Calculated properties

* iridium triantimonide (space group Im-3, #204): PET-OMat-S (machine-learned potential) isotropic aggregate VP 4.375 km s⁻¹, speed of sound (shear waves, polycrystal) 2.470 km s⁻¹, θD from elastic constants 276.4 K; vs observed: longitudinal speed of sound 4675 m/s (skutterudite, 298 K, ultrasonic), transverse speed of sound 2717 m/s (skutterudite, 298 K, ultrasonic), Debye temperature 303 K (skutterudite)
* thallium gallium diselenide (space group I222, #23), +2% uniaxial strain along [010]: DFT-PBE CBM effective mass 0.23 m_0
* Cd2SiMoO7 (space group Cm, #8), -1% uniaxial strain along [010]: MACE-MPA-0 (machine-learned potential) strain energy per atom 0.234 meV/atom, uniaxial stress (tension positive) -0.522 GPa
* Sr2MnVO6 (space group Pmm2, #25), on the lattice of Ba2MnVO6: DFT-PBEsol avg. NN distance rNN 2.040 Å, ⟨d⟩ from the Sr site to its 12 NNs 2.778 Å
* Zr3S2Se4, 2D sheet: hybrid DFT (HSE06) (remark: doubtful) conduction band minimum below the vacuum level 4.91 eV
* CrNbVN3 (space group P-6, #174): DFT-PBEsol average DOS within approximately ±0.4 eV of the Fermi level 0.414 states/eV per atom, near-EF spin polarization 51.90 %, maximum site-projected spin moment 1.132 Bohr magnetons
* iron oxychloride (space group P2/c, #13): DFT-PBEsol maximum site-projected spin moment 3.576 Bohr magnetons
* PtCoO2 delafossite, -1.5% biaxial strain in the (0001) plane: DFT-PBE length of lattice vector a 2.810 Å, c lattice constant 18.05 Å, density 11.54 g/cc, avg. NN distance rNN 1.930 Å, distance from cobalt to the closest atom in its first coordination shell 1.902 Å, distance from Co to its farthest first-shell neighbor 1.902 Å; vs observed: unstrained PtCoO2 (delafossite, R-3m): a = 2.823, c = 17.808 Å (hexagonal setting, powder XRD)
* CuF2 (space group Pbca), -1% uniaxial strain along [100]: HSEsol theoretical E_gap 4.76 eV
* Mg2Zn3O5 (space group Imm2, #44): rigid-ion Morse (force field) V/N 11.8 Å3/atom
* Cd3PSb (space group Cmme, #67): RPBE (remark: doubtful: it relaxed to a cell whose proportions differ from the given one's by over 8%) average DOS within approximately ±0.2 eV of the Fermi level 0.319 states/eV per atom
* Pd2Ge (space group P63/mmc, #194): DFT-PBE average DOS within approximately ±0.2 eV of the Fermi level 0.559 states/eV per atom
* HfTiSe4 (space group P-4m2): DFT-PBEsol ΔEf -0.90 eV atom⁻¹
* MoAsBr (space group R3m, #160): DFT (LDA) directionally averaged hole effective mass (harmonic mean) 1.064 m_0, Voigt–Reuss–Hill shear modulus 39.73 GPa, isotropic Young's modulus in the Voigt–Reuss–Hill (VRH) scheme 97.58 GPa, elastic stiffness c11 173.4 GPa, elastic stiffness c12 40.50 GPa
* AgBiCl4, 2D sheet, on the lattice of NaBiCl4: DFT-PBE theoretical E_gap 1.63 eV
* CaNiMn3O8 (space group R-3m, #166): PBE+U ΔEf -2.05 eV atom⁻¹
* Ir2Pt2GeSi3 (space group Pm, #6): PET-OMAD-S (machine-learned potential) (remark: without LO-TO splitting) ω_max(Γ) 415 cm-1
* HZO (space group Pc, #7), +1% biaxial strain in the (001) plane: DFT-PBEsol directionally averaged hole effective mass (harmonic mean) 1.691 m_0, strain energy per atom 2.733 meV/atom, ⟨σ∥⟩ (tension positive) 4.296 GPa
* SnGeSi14 (space group P-42m, #111): GFN1-xTB (tight binding) V/N 22.6 Å3/atom
* NaEuCd2 (space group P4/mmm, #123): SevenNet-l3i5 (machine-learned potential) elastic stiffness c44 9.98 GPa, Poisson's ratio from the Hill-averaged bulk and shear moduli 0.273, isotropic aggregate VP 2.176 km s⁻¹, speed of sound (shear waves, polycrystal) 1.215 km s⁻¹, θD from elastic constants 129.6 K
* CsCl-type CaHg (space group Pm-3m): DFT (r2SCAN) average DOS within approximately ±0.2 eV of the Fermi level 0.526 states/eV per atom, Fermi velocity averaged over the Fermi surface 8.702 10⁵ m/s, Voigt–Reuss–Hill shear modulus 23.74 GPa, isotropic Young's modulus in the Voigt–Reuss–Hill (VRH) scheme 59.96 GPa, elastic stiffness c11 63.64 GPa, elastic stiffness c12 31.42 GPa
* TaNbO5 (space group I4mm, #107), at 4 GPa: DFT-PBEsol length of lattice vector a 5.218 Å, c lattice constant 9.418 Å, density 4.582 g/cc, avg. NN distance rNN 1.887 Å, distance from oxygen to the closest atom in its first coordination shell 1.863 Å, distance from O to its farthest first-shell neighbor 1.913 Å
* K6NBr3 (space group Fm-3m, #225): DFT-PBEsol wavenumber of the lowest-lying optical phonon at the Brillouin zone centre (negative if imaginary) -57.18 cm-1
* Ba2ZrTiO6 (space group P4/mmm, #123), +2% uniaxial strain along [110], other dimensions held: DFT-PBEsol theoretical direct gap Eg,dir 1.884 eV
* ZrTiN2 (space group P4/mmm, #123), -2.4% biaxial strain in the (001) plane, other dimensions held: DFT-PBEsol (remark: without LO-TO splitting) ω_max(Γ) 655 cm-1
* Pt5Ni3 (space group Cmm2): DFT (LDA) (remark: doubtful: it includes the strain energy of another functional's geometry) ΔEf 0.03 eV atom⁻¹
* ZnMn2Se4 (space group Fd-3m), +1.5% uniaxial strain along [001]: SevenNet-l3i5 (machine-learned potential) strain energy per atom 0.374 meV/atom, uniaxial stress (tension positive) 0.364 GPa
* 15R-SiC (space group R3m), +0.5% biaxial strain in the (0001) plane: DFT (r2SCAN) (remark: without LO-TO splitting) ω_max(Γ) 940 cm-1; vs observed: unstrained SiC (15R, R3m): highest zone-centre phonon 965 cm⁻¹ (Raman)
* CoCu2Sn (space group P4mm): WC average DOS within approximately ±0.2 eV of the Fermi level 0.598 states/eV per atom, Fermi velocity averaged over the Fermi surface 3.992 10⁵ m/s, near-EF spin polarization -13.11 %, maximum site-projected spin moment 0.759 Bohr magnetons
* IrCo3 (space group Pm-3m, #221), on the lattice of TaCo3: DFT-PBE (remark: doubtful) Fermi velocity averaged over the Fermi surface 2.874 10⁵ m/s
* SbAlSe2Te, 2D sheet: DFT-PBE (remark: doubtful) conduction band minimum below the vacuum level 4.33 eV
* BaNiSnTe4 (space group I-4), +1.5% biaxial strain in the (001) plane: DFT-PBE length of lattice vector a 9.235 Å, c lattice constant 5.377 Å, density 5.976 g/cc, avg. NN distance rNN 2.764 Å, distance from nickel to the closest atom in its first coordination shell 2.575 Å, distance from Ni to its farthest first-shell neighbor 2.688 Å